PET-OMat-S (machine-learned potential) run on hexagonal Na₂MgSn (P6₃/mmc), +1.5% equibiaxial strain in (0001) finished: atomic volume = 28.8 Å³ per atom; vs measured: unstrained Na2MgSn (P63/mmc): volume 27.85 Å³/atom (293 K, diffraction)
DFT-PBEsol run on InGa3O6 (R3), -0.75% uniaxial strain along [0001] finished: atomic volume = 10.4 Å³ per atom
PET-OMAD-S (machine-learned potential) run on Zn3O2S (Imm2), at 12 GPa finished: atomic volume = 12.7 Å³ per atom
PET-OMat-S (machine-learned potential) run on orthorhombic ScAlNb₂O₈ (C222), +1.2% equibiaxial strain in (010) finished: atomic volume = 12.9 Å³ per atom
GFN1-xTB (tight binding) run on fluorite-type CoSi2 (Fm-3m), -3% biaxial strain in the (001) plane finished: atomic volume = 13.5 Å³ per atom; vs measured: unstrained CoSi2 (Fm-3m): volume 12.87 Å³/atom (diffraction)
DFT (LDA) run on bismuth ruthenium oxide pyrochlore finished: atomic volume = 12.0 Å³ per atom
WC run on tetragonal LiSrGaP₂ (I4̄m2) finished: atomic volume = 19.5 Å³ per atom
SevenNet-l3i5 (machine-learned potential) run on cubic zirconium(IV) silicate (F4̄3m) finished: atomic volume = 24.1 Å³ per atom; vs measured: ZrSiO4 (I41/amd): volume 10.95 Å³/atom (diffraction)